| crystal | space group | observed | method | remark | theoretical band gap [eV] |
|---|---|---|---|---|---|
| Ba8Ni3Ta4O24 | R-3m | - | r2SCAN+U | - | 2.02 |
| ZrSrBaO₄ | Pnma | - | HSE | - | 4.78 |
| Mo₄KSe₂S₆ | P1̄ | - | r²SCAN | - | 0.00 |
| SnKP | P6₃mc | - | HSE | - | 1.46 |
| Al₃Cr₂SiC | Fd3̄m | - | GGA-PBEsol | - | 0.00 |
| InGaS3 | Cmc21 | InGaS3 (P61): band gap 2.73 eV (imaging spectroscopic ellipsometry) | r2SCAN+rVV10 | - | 2.25 |
| Mg5TeSe3S | R-3m | - | r²SCAN | - | 0.65 |
| ordered In₀.₅Ga₁.₅O₃ | Cm | In0.5Ga1.5O3 (alloy): band gap 4.55 eV (film) | HSE | - | 3.68 |
| Lu₁₀Li₁₀O₁₉ | Imm2 | - | DD-r2SCANH with spin-orbit coupling | - | 2.48 |
| SnGeO3 | R-3 | - | evGW0 | - | 4.37 |
| CdLi₄Ge₂TeSe₆ | Cc | - | HSE | - | 2.69 |
| GaCsS₃ | P2₁/c | band gap 2.78 eV (powder, optical absorption edge) | HSE | - | 3.63 |
| SnPdZr | F4̄3m | - | HSE | - | 0.66 |
| TlHo₃As₄O₁₆ | Pmmn | - | r2SCAN+rVV10 | 4f levels left out | 2.99 |
| ordered Hf₀.₅Zr₀.₅O₂ | P1̄ | - | HSE | - | 5.40 |
| RbCsTeCl₂F₄ | P1̄ | - | HSE | - | 5.11 |
| AlB₁₂C₆N₁₀ | Amm2 | - | HSE | - | 1.38 |
| Al₃Ir₈Fe₃Li₂ | Pm3̄m | - | r²SCAN | - | 0.00 |
| Ba5LaTh25P32 | P3m1 | - | r²SCAN | - | 0.00 |
| TaAlCa₂O₆ | R3̄ | - | HSE | - | 5.78 |
| SrTlCl₃ | Pnma | - | r2SCAN+rVV10 | - | 4.65 |
| Ti₅S₂ | I4/mmm | - | HSE | - | 0.00 |
| Sr₂Si₃O₈ | P2₁/c | - | r²SCAN | - | 5.19 |
| Cr₆Lu₃LaO₂₄ | C2 | - | HSE | - | 3.35 |